| compound | space group | case | functional | remark | calculated energy gap [eV] | expt. |
|---|---|---|---|---|---|---|
| magnesium zinc nitride (Mg2ZnN2) | I4/mmm, #139 | uniaxial [100] strain of +2% | TM | - | 0.2 | - |
| Mg-Y-Al compound MgY2Al7 | P-4m2, #115 | - | HISS | - | 0.0 | - |
| CaC2-III | - | - | GW (G0W0@r2SCAN) | - | 4.3 | - |
| Ir-Zn-Ga compound Ir2ZnGa | I4/mmm, #139 | - | HSE06 | - | 0.0 | - |
| Fe-Mn compound FeMn4 | I4/m, #87 | with the lattice vectors of FeNi4 | HSE06 | - | 0.0 | - |
| hafnium tin telluride (HfSn2Te6) | P-3m1, #164 | (0001)-plane biaxial strain: -1% | rVV10 | - | 0.0 | - |
| In3PAs2 | Pmm2, #25 | - | SCAN0 | - | 1.3 | In3PAs2 (alloy, F-43m): band gap = 0.7 eV (0 K, transmission edge and photoluminescence) |
| zirconium tungsten nitride (ZrW2N3) | Cm, #8 | - | HSE06 | - | 0.0 | - |
| Ag2ZnSnS2Se2 | Fmm2, #42 | - | rVV10 | - | 0.0 | - |
| scandium zirconium tantalum oxide (ScZrTaO6) | P4_2nm, #102 | (001)-plane biaxial strain: -1.2% | HSE06 | - | 5.0 | - |
| Pd5Zn2Cu | I4/mmm | on the lattice of Pd5Au2Cu | vdW-DF-cx | - | 0.0 | - |
| iron gallium sulfide (Fe2Ga2S5) | P-3m1, #164 | uniaxial [11-20] strain of +1.2% | rVV10 | not the ground state | 0.0 | - |